We ran r2SCAN on Cd5Se3Te2 [R3m] and found that its calculated minimum direct energy gap is 0.591 eV. As measured, CdSe0.6Te0.4 (hexagonal, P63mc) has a band gap of 1.55 eV (film, optical absorption).